Simulation summary

Measurements on Sc3InN (Pm-3m) find a volume of 17.60 Å³/atom (diffraction). hybrid DFT (HSE06) predicts that antiperovskite Sc3InN in Pm-3m has a volume per atom of 17.6 A^3/atom.